DFT results

Task: estimate the r2SCAN+rVV10 result for Y substituting for Bi in GeBi2Te4 [R-3m] (25% Y).
Answer: unit cell dimension a 4.328 Å, average distance from the dopant site to its 6 nearest neighbors 3.087 Å and lattice volume change on a per-atom basis -0.469 %

Task: estimate the GGA-PBEsol result for a (100) film of BaNi2Si (about 10 Å thick).
Answer: unit cell dimension a 5.948 Å, b 6.451 Å, average nearest-neighbour interatomic distance 2.470 Å and geometric thickness (center to center of the outermost atoms) 8.949 Å

Task: estimate the r2SCAN meta-GGA result for MnFe$_{9}$CoPt [P4mm].
Answer: unit cell dimension a 4.090 Å and length of lattice vector c 8.778 Å

Task: estimate the r2SCAN+D3(BJ) result for S substituting for Se (3-fold site) in Sb8Se3 [C2/m] (1 in 9).
Answer: unit cell dimension a 7.259 Å, b 4.195 Å, length of lattice vector c 21.11 Å, average distance from the dopant site to its 3 nearest neighbors 2.710 Å and lattice volume change on a per-atom basis -0.564 %

Q: What does r2SCAN meta-GGA give for Cu6InO8Cl [Fm-3m]?
A: The unit cell dimension a is 9.088 Å.
As measured, it has a = 9.166 Å (powder).

Task: estimate the r2SCAN meta-GGA result for Ta substituting for Al (next to 3 C) in Al8C3N4 [R-3m] (1 in 24).
Answer: unit cell dimension a 3.236 Å, length of lattice vector c 54.91 Å, average distance from the dopant site to its 3 nearest neighbors 1.979 Å and lattice volume change on a per-atom basis 0.601 %

Task: estimate the r2SCAN meta-GGA result for Cu substituting for Ni in Zr3Ni [Cmcm] (1 in 6).
Answer: unit cell dimension a 3.243 Å, b 10.74 Å, length of lattice vector c 9.189 Å, average distance from the dopant site to its 6 nearest neighbors 2.687 Å and lattice volume change on a per-atom basis 0.498 %

Q: What does r2SCAN meta-GGA give for Ga at the Zn position (Ga$_\text{Zn}$) in CdZnSi$_{2}$P$_{4}$ [I$\bar{4}$] (site fraction 1/5)?
A: The unit cell dimension a is 5.524 Å, the length of lattice vector c is 10.53 Å, the average distance from the dopant site to its 4 nearest neighbors is 2.403 Å and the lattice volume change on a per-atom basis is 0.059 %.

Task: estimate the r2SCAN meta-GGA result for CoPt$_{9}$Ni$_{2}$ [P4/mmm].
Answer: unit cell dimension a 3.856 Å and length of lattice vector c 11.58 Å

Task: estimate the r2SCAN meta-GGA result for MoIr [Pmma].
Answer: unit cell dimension a 13.40 Å, b 2.762 Å, length of lattice vector c 4.801 Å, crystal density 16.16 g/cc, average nearest-neighbour interatomic distance 2.720 Å and mean nearest-neighbour (NN) distance of molybdenum for a coordination number of 12 2.756 Å

Q: What does r2SCAN meta-GGA give for Ga at the Si position (Ga$_\text{Si}$) (site 1 of 4) in Ge$_{5}$Si$_{4}$C [Imm2] (site fraction 1/20)?
A: The unit cell dimension a is 3.762 Å, the b is 3.800 Å, the length of lattice vector c is 26.96 Å, the average distance from the dopant site to its 4 nearest neighbors is 2.344 Å and the lattice volume change on a per-atom basis is 0.436 %.

Q: What does r2SCAN meta-GGA give for Cs at the K position (Cs$_\text{K}$) (site 1 of 2) in K$_{4}$Cu$_{2}$PSb [Amm2] (site fraction 1/16)?
A: The unit cell dimension a is 6.161 Å, the b is 10.34 Å, the length of lattice vector c is 7.528 Å, the average distance from the dopant site to its 15 nearest neighbors is 3.798 Å and the lattice volume change on a per-atom basis is 1.562 %.

Q: What does r2SCAN meta-GGA give for Sb at the Se position (Sb$_\text{Se}$) in Hg$_{4}$SeTe$_{3}$ [P$\bar{4}$m2] (site fraction 1/4)?
A: The unit cell dimension a is 4.606 Å, the length of lattice vector c is 12.96 Å, the average distance from the dopant site to its 4 nearest neighbors is 2.733 Å and the lattice volume change on a per-atom basis is 0.715 %.

Q: What does r2SCAN meta-GGA give for Ge at the Sb position (Ge$_\text{Sb}$) in LaSn$_{2}$Sb [P4/mmm] (site fraction 1/8)?
A: The unit cell dimension a is 4.687 Å, the length of lattice vector c is 5.043 Å, the average distance from the dopant site to its 12 nearest neighbors is 3.341 Å and the lattice volume change on a per-atom basis is -1.099 %.

Q: What does HSE06 hybrid DFT give for Cd2HgZn3Se6 [Cm]?
A: The unit cell dimension a is 15.51 Å, the b is 4.174 Å and the length of lattice vector c is 10.02 Å.

Task: estimate the r2SCAN meta-GGA result for O substituting for N (next to 2 Mg and 2 Ta) in MgTa2N4 [Cmcm] (1 in 24).
Answer: unit cell dimension a 3.013 Å, b 9.904 Å, length of lattice vector c 10.36 Å, average distance from the dopant site to its 4 nearest neighbors 2.111 Å and lattice volume change on a per-atom basis -0.642 %

Q: What does r2SCAN meta-GGA give for Pb at the Mo position (Pb$_\text{Mo}$) (next to 3 Mo, 1 Ti and 12 V) in TiV$_{8}$Mo$_{3}$ [P3m1] (site fraction 1/9)?
A: The unit cell dimension a is 4.985 Å, the length of lattice vector c is 8.030 Å, the average distance from the dopant site to its 16 nearest neighbors is 2.974 Å and the lattice volume change on a per-atom basis is 1.049 %.

Q: What does r2SCAN meta-GGA give for Sr$_{3}$Ti$_{2}$AlO$_{9}$ [P$\bar{3}$m1]?
A: The unit cell dimension a is 5.473 Å and the length of lattice vector c is 6.707 Å.

Task: estimate the HSE06 hybrid DFT result for P at the N position (P$_\text{N}$) in LaCN$_{2}$F [Cmcm] (site fraction 1/20).
Answer: unit cell dimension a 3.843 Å, b 9.083 Å, length of lattice vector c 7.943 Å, mean dopant–nearest-neighbour distance 1.630 Å and lattice volume change on a per-atom basis 4.557 %

Task: estimate the r2SCAN meta-GGA result for Cl at the O position (Cl$_\text{O}$) (site 1 of 6) in KNaNb$_{2}$O$_{6}$ [Pm] (site fraction 1/24).
Answer: unit cell dimension a 3.929 Å, b 4.216 Å, length of lattice vector c 7.884 Å, average distance from the dopant site to its 2 nearest neighbors 2.541 Å and lattice volume change on a per-atom basis 2.566 %

Q: What does GGA-PBEsol give for Ru at the Fe position (Ru$_\text{Fe}$) (site 3 of 3) in Fe$_{3}$Co$_{3}$Ni$_{4}$ [P3m1] (doped with 11.1% ruthenium)?
A: The unit cell dimension a is 2.469 Å, the length of lattice vector c is 20.24 Å, the average distance from the dopant site to its 12 nearest neighbors is 2.490 Å and the lattice volume change on a per-atom basis is 0.872 %.

Task: estimate the HSE06 hybrid DFT result for BaY$_{2}$NiO$_{5}$ [Immm] (remark: not the ground state).
Answer: unit cell dimension a 3.763 Å, b 5.747 Å, length of lattice vector c 11.32 Å, crystal density 6.159 g/cc, average nearest-neighbour interatomic distance 2.206 Å and shortest interatomic contact 1.881 Å
In the lab, it shows a = 3.761, b = 5.761, c = 11.323 Å (294 K, diffraction, on the paper's own axes).

Q: What does r2SCAN meta-GGA give for Ga at the Ge position (Ga$_\text{Ge}$) in ZrCuGe [I4/mmm] (doped with 25% gallium)?
A: The unit cell dimension a is 3.809 Å, the length of lattice vector c is 13.54 Å, the average distance from the dopant site to its 9 nearest neighbors is 2.666 Å and the lattice volume change on a per-atom basis is 0.222 %.

Task: estimate the r2SCAN meta-GGA result for Pt$_{5}$AgSi [P4/mmm].
Answer: unit cell dimension a 3.924 Å and length of lattice vector c 7.105 Å